Simulation summary

According to HSE06, ZrPtPdIn in F-43m has a density of states within about 0.2 eV of the Fermi level of 0.502 states/eV per atom, a mean Fermi velocity of 5.274 10⁵ m/s, a shear modulus (Hill average) of 37.75 GPa, a Young's modulus (Hill average) of 105.2 GPa, an elastic constant C11 of 187.0 GPa and an elastic constant C12 of 153.4 GPa.
According to r2SCAN+D3(BJ), the hafnium tin sulfide HfSnS4 in #156 (uniaxial strain ε = +4.5% along [1-100]) (remark: without LO-TO splitting) has a highest zone-center phonon frequency of 349 cm-1.
At the GFN1-xTB (tight binding) level, zinc-blende BP in F-43m (-2.4% uniaxial strain along [001]) shows a calculated smallest direct gap of 2.877 eV. Experiment gives BP (F-43m) a smallest direct gap of 4.25 eV (film, photo- and electroreflectance).
According to HISS+SOC, BaCaIrAgN in #74 (ε_biax = -0.5% in the (001) plane) has a volume of 22.5 Å³/atom.
According to SevenNet-l3i5 (machine-learned potential), LaNaOS in #129 has a bulk modulus of 63 GPa.
At the r2SCAN level, intermetallic TiAu2Zn in #225 shows a density of 12.99 g/cm³, a mean distance to the nearest neighbour of 2.761 Å, a lattice constant a of 6.376 Å and a mean distance from the Au site to its 12 nearest neighbours of 2.903 Å.
According to r2SCAN-L, CaGa2SiN4 in #121 (under 6 GPa pressure) has a calculated band gap of 2.14 eV.
According to HSE06, ordered La3As0.5P1.5 in #8 has a volume of 32.5 Å³/atom.
According to LDA, Ti10CdIn in C2/m (-3% uniaxial strain along [100]) has a volume of 16.5 Å³/atom.
At the r2SCAN level, PtNO2F6 in #65 (under 2 GPa pressure) shows a density of states within about 0.2 eV of the Fermi level of 0.516 states/eV per atom, a spin polarisation near the Fermi level of -93.74 % and a largest spin moment on one atom of 0.417 μB.
According to PBEsol, the barium lanthanum niobium oxide Ba2LaNbO6 in #12 (remark: without LO-TO splitting) has a highest zone-center phonon frequency of 752 cm-1.
According to r2SCAN, the tungsten niobium carbide WNbC in #164 has a phonon-limited resistivity at 300 K of 16.5 μΩ cm.
According to vdW-DF2, Rh5Cu in P4/mmm (at 16 GPa) has a density of states within about 0.2 eV of the Fermi level of 1.443 states/eV per atom.
According to SCAN+rVV10, intermetallic MnRh in #221 (ε_biax = +1.6% in the (110) plane) has a calculated band gap of 0.00 eV.
According to LDA, ordered HfS0.5Se1.25Te0.25 in #156 has a density of states within about 0.4 eV of the Fermi level of 0.186 states/eV per atom.
According to PBEsol, VO2 (vanadium dioxide) in #225 (cell parameters taken from CrO2) has a lowest optical phonon at the zone centre (negative if imaginary) of 98.72 cm⁻¹.
According to r2SCAN, BaCoSiO6 in P312 (remark: not the ground state) has a formation energy of -1.96 eV/atom.
According to r2SCAN, SrMgZnGa2 in I-4m2 has a resistivity times mean free path, ρλ (along c) of 11.12 10⁻¹⁶ Ω m².
At the AK13 level, NaAsS2 in #6 shows a hole mass (harmonic mean over directions) of 0.437 m_e.
According to PBEsol, Mg3BeSTe3 in #160 has a mean electron effective mass of 0.23 m_e.
At the PBEsol level, Al2Si2SO5 in #8 shows a transverse speed of sound in a polycrystal of 4.935 km/s and an elastic Debye temperature of 717.6 K.
According to PET-MAD-S 1.6 (machine-learned potential), intermetallic SrCa2In3Bi6 in #12 has a formation energy of -0.47 eV/atom.
According to EDIP (force field), Si (silicon) in #12 has a volume of 21.3 Å³/atom. In experiments on Si (Fd-3m), the volume is 20.02 Å³/atom (300 K, diffraction).
According to PET-MAD-S 1.6 (machine-learned potential), Ba2In2O5 (barium indate) in #46 (uniaxial strain ε = +2.4% along [100]) has an energy relative to the unstrained cell of 2.712 meV/atom and a uniaxial stress, positive in tension of 2.109 GPa.